- Mg2SSe (space group R3m), (11-20) surface, 6.2 Å film: HSE06@PBE conduction band minimum below the vacuum level 3.0 eV
- trigonal CuI (space group P3m1, No. 156), 2D sheet, 1 layer: PBE+D3(BJ) CBM effective mass 0.35 m0
- InP: PBE0@PBE computed largest E_g near the Fermi energy 1.992 eV, computed energy gap between occupied and unoccupied states 1.992 eV [experiment: band gap = 1.42 eV]
- orthorhombic LaCrO3 (space group Pnma, No. 62), nitrogen-for-oxygen substitution (N_O) (site 2 of 2), 8.33% N: DFT (LDA) (remark: not the ground state) lattice parameter a 5.395 Å, c 5.411 Å
- wurtzite AlSb (space group P63mc), (11-20) surface, 10.9 Å film: rSCAN computed E_g (direct) 1.666 eV [experiment: bulk AlSb (phase not stated): smallest direct gap = 2.2 eV (77 K)]
- TiNbCo4 (space group F-43m), neutral Nb-on-Ti antisite, 24-atom cell, from the pure elements: DFT-PBEsol defect formation enthalpy ΔH_f 0.5 eV
- orthorhombic HfZr2CN2 (010) surface (space group Imm2, No. 44), 4.6 Å film: PET-MAD-S 1.6 (machine-learned potential) surface formation energy 1.8 J m-2
- FeOCl (space group Pmmn): rVV10 (remark: not the ground state) ΔE_f -1.1 eV atom⁻¹ [experiment: formation enthalpy = -97.65 kcal/mol (298 K)]
- tetragonal Sr2HfTiO6 (space group I4/m, No. 87): DFT-PBE lowest zone-center optical phonon frequency (negative if imaginary) -40.13 cm-1
- monoclinic GeSi2N4 (space group Cc, No. 9), antimony-for-silicon substitution (Sb_Si) (site 1 of 2), 1 in 8: MACE-MPA-0+D3(BJ) (machine-learned potential) energy of substitution 4.7 eV
- CdZnSe2 (space group P3m1): HSE06@PBE computed largest E_g near the Fermi energy 1.619 eV, computed energy gap between occupied and unoccupied states 1.619 eV [experiment: CdZnSe2 (alloy, F-43m): band gap = 2.1 eV (experimental value quoted from Adachi's 2009 compilation)]
- tetragonal W2B (space group I4/mcm, No. 140), tantalum-for-tungsten substitution (Ta_W), 1 in 16: rev-vdW-DF2 electronic DOS in a window of about ±0.4 eV centered on the Fermi energy 0.532 states/eV per atom